DFT results

Calculations on rhombohedral GaFe3O6 in No. 146 (using the InFe3O6 cell parameters) with PBE+U (remark: doubtful) yield an electron band mass of 3.71 m_0.
Calculations on orthorhombic Y3Sc5N8 in No. 35 with PET-MAD-S 1.6+D3(BJ) (machine-learned potential) yield a formation energy of -2.16 eV per atom.
With GLLB-SC, we obtain for cubic Ba2BiSbO6 in No. 225 ((001) in-plane biaxial strain of +1.2%) a hole effective mass (harmonic mean over directions) of 0.670 m_0.
With DFT-PBE, we obtain for monoclinic Ti3W9Al4 in No. 5 ((001) in-plane biaxial strain of +1.6%) a volume per atom of 16.1 Å³/atom.
Calculations on rhombohedral LaAgO2 in No. 166 with DFT-PBEsol yield a theoretical minimum direct energy gap of 2.955 eV.
Calculations on orthorhombic BaPb2Zr3O9 in No. 38 with DFT-PBE yield an electron band mass of 0.75 m_0.
Calculations on orthorhombic SnSi11 in No. 21 (+1.6% (001) biaxial strain, out-of-plane dimension fixed) with DFT-PBEsol (remark: doubtful) yield an elastic strain energy of 6.464 meV atom⁻¹.
Calculations on orthorhombic ZrPtSi in No. 62 (shear strain of +5.4% between the [001] and [010] directions) with DFT-PBE yield an elastic strain energy of 16.63 meV atom⁻¹ and a shear stress σ_s of 5.951 GPa.
With HSE06@PBE, we obtain for triclinic ordered Cd0.25Zn0.75O in No. 1 (P1 chemical order, 42% hetero-pairs) a theoretical band-gap energy of 1.94 eV. Experiment gives Cd0.25Zn0.75O (alloy, P63mc) a band gap of 2.46 eV (film, near-band-edge luminescence).
With DFT-r2SCAN, we obtain for trigonal GeBiGa3Te7 in No. 156 (remark: doubtful: the average over energy may be far from the value at the Fermi level itself, and can even change the other way) a density of electronic states g(E) within roughly 0.4 eV on either side of the Fermi level of 0.287 states/eV per atom.
Calculations on HfGeZrTiO8 in I-4 (+2.4% biaxial strain in the (001) plane) with DFT-PBEsol (remark: doubtful) yield a hole effective mass (harmonic mean over directions) of 2.276 m_0.
Calculations on trigonal CoCuAl3 in No. 156 with DFT-PBE yield a formation energy of -0.40 eV per atom.
With DFT-PBE, we obtain for AlInN2 in P-4m2 (on the lattice of ScInN2) an average nearest-neighbor distance ⟨d_NN⟩ of 2.101 Å and an average distance from the Al site to its 4 nearest neighbors of 2.044 Å.
Calculations on orthorhombic Mg3SSeTe in No. 44 with MACE-MPA-0 (machine-learned potential) yield a minimum optical phonon frequency ω_min at the Γ point (imaginary modes negative) of 57.56 cm⁻¹.
Calculations on trigonal MoVSSe3 in No. 156 ((0001) in-plane biaxial strain of -2%) with PBE+D3(BJ) yield a density of electronic states g(E) within roughly 0.2 eV on either side of the Fermi level of 0.342 states/eV per atom, a degree of spin polarisation around E_F of -29.63 %, a maximum site-projected spin moment of 0.709 μB, an elastic strain energy of 10.19 meV atom⁻¹ and a mean in-plane stress σ_∥ (positive = tensile) of -4.453 GPa.
Calculations on B2 TiAu in No. 221 with TPSS yield a volume per atom of 17.2 Å³/atom. As measured, it has a volume of 17.23 Å³/atom (diffraction).
Calculations on hexagonal YLuRu6C4 in No. 191 ((0001) in-plane biaxial strain of +2.25%) with TPSS yield a density of electronic states g(E) within roughly 0.4 eV on either side of the Fermi level of 0.468 states/eV per atom.
Calculations on 3R-GaSe ((0001) in-plane biaxial strain of -0.8%) with HSE06@PBE (remark: doubtful: the step to a band edge, which was taken from another method's bands, may not hold here) yield a theoretical minimum direct energy gap of 1.614 eV. When unstrained GaSe (R3m) is measured, the band gap is 2.1 eV (Photoluminescence).
Calculations on Si-I with optB86b-vdW yield a theoretical minimum direct energy gap of 2.582 eV. When Si (Fd-3m) is measured, the smallest direct gap is 3.4 eV (298 K, at Γ).
Calculations on hexagonal Pd2AuAgZn2 in No. 187 (using the Li2AuAgZn2 cell parameters) with DFT-PBEsol yield a theoretical band-gap energy of 0.00 eV.
With DFT (LDA), we obtain for monoclinic Y3In3AlGaN8 in No. 8 (ε_[001] = +2.4%, uniaxial) a volume per atom of 12.2 Å³/atom.
With rev-vdW-DF2, we obtain for orthorhombic GeS in Pnma (+2% uniaxial strain along [001]) (remark: doubtful) an electron band mass of 0.27 m_0.
Calculations on monoclinic Ge11Sn in No. 8 with revTPSS (remark: doubtful: it includes the strain energy of another functional's geometry) yield a formation energy of 0.02 eV per atom.
Calculations on tetragonal CoFeN2 in No. 115 with DFT-PBE yield a volume per atom of 9.5 Å³/atom.